Computed values

Calculations on CaSb2HfO6 (space group R3) with GGA-PBEsol yield a formation energy of -2.30 eV atom⁻¹.
Calculations on TiMnRu2 (space group P4/mmm) with optB86b-vdW (remark: doubtful: it includes the strain energy of another functional's geometry) yield a formation energy of -0.34 eV atom⁻¹.
With r²SCAN+rVV10, we obtain for Ba3SrCu2O4Se2 (space group I4mm) a formation energy of -2.08 eV atom⁻¹.
Calculations on La6P2Se3S (space group C2) with r²SCAN+D4 yield a formation energy of -2.22 eV atom⁻¹.
With r²SCAN, we obtain for FeCo3Cu2 (space group P2/m) a formation energy of 0.09 eV atom⁻¹.
Calculations on In2S2Se (space group Imm2) with MACE-MPA-0+D3(BJ) (machine-learned potential) yield a formation energy of -0.58 eV atom⁻¹.
With MACE-MPA-0+D3(BJ) (machine-learned potential), we obtain for wurtzite BeS (space group P63mc) a formation energy of -1.14 eV atom⁻¹. Measurements on BeS (F-43m) find a formation enthalpy of -233 kJ/mol (298 K, thermochemical tables).
Calculations on Pt4GaSn (space group P4/mmm) with MS-PBEl yield a formation energy of -0.42 eV atom⁻¹.
With PET-MAD-S 1.6 (machine-learned potential), we obtain for LuHI (space group R-3m) (remark: doubtful: it includes the strain energy of another functional's geometry) a formation energy of -1.05 eV atom⁻¹.
Calculations on CaTiF5 (space group C2/c) with GGA-PBEsol yield a formation energy of -3.58 eV atom⁻¹.
Calculations on Mg5InGa (space group P4/mmm) with SCAN+rVV10 yield a formation energy of -0.11 eV atom⁻¹.
With r²SCAN, we obtain for BaO (space group P63mc) a formation energy of -2.66 eV atom⁻¹. In the lab, BaO (NaCl type, Fm-3m) shows a formation enthalpy of -553.5 kJ/mol (298 K).
With LDA, we obtain for YAg5As (space group P4/mmm) (remark: doubtful: it includes the strain energy of another functional's geometry) a formation energy of 0.06 eV atom⁻¹.
With GGA-PBEsol, we obtain for LaMnFeSi2 (space group I-4m2) a formation energy of -0.60 eV atom⁻¹.
Calculations on Sc3PtGa2Al3 (space group P-62m) with PET-OMat-S (machine-learned potential) yield a formation energy of -0.83 eV atom⁻¹.
With GGA-PBEsol, we obtain for WRh3Al4 (space group Pmmm) a formation energy of -0.74 eV atom⁻¹.
Calculations on Mg2Cu2AsP (space group Imma) with r²SCAN yield a formation energy of -0.46 eV atom⁻¹.
With r²SCAN, we obtain for Ba2Mg3In (space group R-3m) a formation energy of -0.24 eV atom⁻¹.
With RPA@r²SCAN, we obtain for Sc2NbB6 (space group P6/mmm) a formation energy of -0.93 eV atom⁻¹.
With PET-OMat-S (machine-learned potential), we obtain for YNiGe (space group P63/mmc) a formation energy of -0.77 eV atom⁻¹.
Calculations on Cd3Zn3Se5Te (space group P3m1) with GGA-PBEsol yield a formation energy of -0.55 eV atom⁻¹.
Calculations on LaPdIn2Si (space group Imm2) with MACE-MPA-0 (machine-learned potential) yield a formation energy of -0.53 eV atom⁻¹.
Calculations on TlMgGaCl6 (space group P312) with r²SCAN+SOC yield a formation energy of -1.55 eV atom⁻¹.
With r²SCAN, we obtain for Co3AlGa2 (space group P-3m1) a formation energy of -0.32 eV atom⁻¹.